Simulation summary

SrH4As2O8 (P-1) by DFT (PBE) → volume 12.4 Å³/atom
ordered GeS0.5Se0.5 (#166), under an applied pressure of 2 GPa by DFT (PBEsol) → volume 19.7 Å³/atom
C5Si5SnZr (#8) by DFT (PBE) → volume 13.2 Å³/atom
cobalt nickel silicide (Co2NiSi6) (#15) by DFT (PBEsol) → volume 12.6 Å³/atom
CoNi4Cu5 (P-6m2), +1.5% biaxial strain in the (0001) plane by PET-OMat-S (machine-learned potential) → volume 11.5 Å³/atom
ordered InCl0.5Br0.5 (#38) by DFT (PBEsol) → volume 28.9 Å³/atom
hexagonal-diamond Ge by GFN1-xTB (tight binding) → volume 24.3 Å³/atom; vs measured: Ge (Fd-3m): volume = 22.63 Å³/atom (298 K, diffraction)
Ge7Si9 (Pm) by Tersoff (force field) → volume 21.1 Å³/atom
iron cobalt nitride (Fe2Co2N) (#123), under an applied pressure of 5 GPa by SevenNet-l3i5 (machine-learned potential) → volume 9.8 Å³/atom
otavite (CdCO3) (R-3c) by MACE-MPA-0 (machine-learned potential) → volume 12.0 Å³/atom; vs measured: volume = 11.39 Å³/atom (diffraction)
anatase O2Ti, under uniaxial strain of +1% in the [110] direction by GFN1-xTB (tight binding) → volume 10.2 Å³/atom; vs measured: unstrained O2Ti (I41/amd): volume = 11.35 Å³/atom (298 K, diffraction)
NiTi2 (Fm-3m) by RPBE → volume 17.1 Å³/atom; vs measured: NiTi2 (Fd-3m): volume = 15.11 Å³/atom (diffraction)
ordered Sn0.5Ge0.5O2 (#65) by DFT (PBE) → volume 11.1 Å³/atom
HfW2N3 (P2/m), at 2.5 GPa by DFT (PBEsol) → volume 10.5 Å³/atom
ordered Ga1.5Al0.5O3 (#8) by MACE-MPA-0 (machine-learned potential) → volume 10.7 Å³/atom
monoclinic O2Zr (#14) by PET-OMat-S (machine-learned potential) → volume 12.0 Å³/atom; vs measured: volume = 11.88 Å³/atom (diffraction)
BaMgSn2O6 (P4/mmm) by MACE-MPA-0 (machine-learned potential) → volume 13.7 Å³/atom
AgCu2Al (R3m) by EAM (force field) → volume 14.6 Å³/atom
ordered Ta0.25Nb0.75N (#166), under an applied pressure of 2 GPa by SevenNet-l3i5 (machine-learned potential) → volume 10.9 Å³/atom
potassium copper iron oxide (K3CuFeO4) (#63) by PBE+U → volume 17.6 Å³/atom
ordered Rb2K0.5Na0.5AuO (#123), (001) plane strained biaxially by -4.5% by DFT (PBEsol) → volume 27.5 Å³/atom
ordered Ta0.75Nb0.25Ru (#47), under an applied pressure of 6 GPa by MACE-MPA-0 (machine-learned potential) → volume 15.7 Å³/atom
intermetallic TiNbCo4 (#166) by DFT (r2SCAN) → volume 12.1 Å³/atom
intermetallic NiAl (#12), (010) plane strained biaxially by +1% by DFT-LDA → volume 11.9 Å³/atom; vs measured: unstrained NiAl (Pm-3m): volume = 11.96 Å³/atom (diffraction)
intermetallic Pt6ZnIn (#123) by DFT (PBE) → volume 15.9 Å³/atom
potassium tin tungsten oxide (K2SnWO6) (#225) by DFT (PBEsol) → volume 12.7 Å³/atom
Mg2SiO4 (Fd-3m) by PBE+D3(BJ) → volume 9.5 Å³/atom; vs measured: volume = 9.36 Å³/atom (diffraction)
scandium indium aluminum nitride (Sc2InAl3N6) (#12) by DFT (PBE) → volume 10.5 Å³/atom
AlPN2 (Pmma) by DFT-LDA → volume 11.1 Å³/atom
14H-CSi (#156), (10-10) plane strained biaxially by +0.5% by DFT (r2SCAN) → volume 10.4 Å³/atom; vs measured: unstrained CSi (P3m1): volume = 10.35 Å³/atom (diffraction)
zinc lanthanum titanium oxide (ZnLa2TiO6) (#148) by DFT (PBE) → volume 12.6 Å³/atom; vs measured: ZnLa2TiO6 (P21/c): volume = 12.33 Å³/atom (diffraction)
AsLa2N2 (#139), under an applied pressure of 2 GPa by DFT (PBEsol) → volume 20.2 Å³/atom